First-principles data

crystal  symmetry  case  theory  remark  result  measured
HfPtSSe3  Cm  sheet, 4 layers  PBE+D3(BJ)  -  electron band mass 0.44 m_e  -
Sn2SeTe  R-3m  (11-20) surface, 8.8 Å film  HSE03  -  electron affinity χ 3.82 eV  -
tetragonal Co2 Rh1 Ru1(110) surface  P4/mmm  thickness t = 5.6 Å  PBE  -  magnetic moment 0.93 Bohr magnetons per atom  -
monoclinic Mg1 O3 Si1  C2/m  -  PBEsol  -  a 12.53 angstrom; b-axis length 2.902 angstrom; lattice parameter c 5.607 angstrom  -
Al2SeS  -  sheet  PBE  -  a 3.678 angstrom; b-axis length 6.370 angstrom; mean NN distance 2.401 angstrom; out-of-plane distance between the outermost atoms 4.830 angstrom; average distance between Al and its 4 nearest neighbours 2.449 angstrom  -
monoclinic K1 O2 Sb1(001) surface  C2/c  thickness t = 11.5 Å  PBEsol  -  IP 4.47 eV  -
rhombohedral ordered In₀.₅Al₀.₅P₀.₅As₀.₅(11-20) surface  R3m  thickness t = 6.2 Å  HSE06@PBE  -  IP 5.66 eV  -
chalcopyrite AgGaS₂  I-42d  -  r²SCAN  -  atomic volume 21.5 Å³/atom  volume = 21.15 Å³/atom (diffraction)
monoclinic ordered In₀.₃₇₅Ga₀.₁₂₅Al₀.₅P₀.₇₅As₀.₂₅  Pm  -  PBEsol  doubtful  electron band mass 0.33 m_e  -
orthorhombic O8 Sn3 Zr1  Immm  neutral point defect V_{O} (site 1 of 3), 24-atom supercell, referenced to the pure elements  MS2  doubtful: it includes the strain energy of another functional's geometry  energy of formation 4.74 eV  -
tetragonal Hf1 Ni2 Si2  I4/mmm  -  PBE  doubtful: it includes the strain energy of another functional's geometry  E_f -0.75 eV atom⁻¹  -
GaAl4As3Sb2  Cm  neutral Al interstitial, 30-atom cell, from the pure elements  SevenNet-l3i5+D3(BJ) (machine-learned potential)  -  energy of formation 1.76 eV  -
trigonal La1 Lu1 O3  P-3m1  neutral point defect V_{Lu}, 30-atom simulation cell  PBEsol  -  average outward displacement of the defect's nearest neighbors 0.211 angstrom; largest displacement of a host atom 0.398 angstrom  -
rhombohedral ordered CoSi₀.₂₅Ge₀.₇₅  R3  point defect Bi_{Si}, site fraction 1/4  PET-MAD-S 1.6 (machine-learned potential)  -  substitutional energy 3.54 eV  -
CSi3  R3m  (11-20) surface, 3.4 Å film  PBEsol  -  surface energy per unit area 0.98 J/m²  -
trigonal Al1 As1 Ga2 Sb2  P3m1  point defect Sn_{Al}, site fraction 1/4  PBEsol+D3(BJ)  doubtful: it includes the strain energy of another functional's geometry  substitutional energy 0.78 eV  -
BeO  P42/mnm  -  HSEsol  -  computed minimum direct band gap 8.989 eV  BeO (wurtzite, P63mc): band gap = 10.6 eV
tetragonal ZrAl₃  -  neutral point defect Cᵢ, 40-atom simulation cell  r²SCAN+D3(BJ)-ATM  -  density of states N(E) averaged over approximately E_F ± 0.4 eV 0.260 states/eV per atom  -
monoclinic Ge1 N2 O1 Si1  P2₁  -  PBE+D3(BJ)  doubtful: it includes the strain energy of another functional's geometry  E_f -1.15 eV atom⁻¹  -
monoclinic Ge1 Hf1 O8 Zr2  Pm  point defect Nb_{Zr} (site 1 of 2), site fraction 1/4  PBEsol0  -  computed widest DOS gap near the Fermi level E_F 4.036 eV; computed gap between the highest occupied and lowest unoccupied levels 2.093 eV; total magnetic moment per cell 1 Bohr magnetons; maximum site-projected spin moment 0.379 Bohr magnetons  -
beta-AuSe  C2/m  -  PBE+D3(BJ)  -  density of states N(E) averaged over approximately E_F ± 0.4 eV 0.192 states/eV per atom  -
tetragonal ordered Sn₀.₅Si₀.₅O₂(100) surface  P-42₁m  thickness t = 8.9 Å  HSE06@PBE  -  electron affinity χ 5.18 eV  -
CdHgZnTe3  Imm2  -  PBE  -  electron band mass 0.03 m_e  -
In4Sb3As  P-43m  neutral Sb vacancy, 32-atom cell  PBE  -  average outward displacement of the defect's nearest neighbors -0.087 angstrom; largest displacement of a host atom 0.690 angstrom  -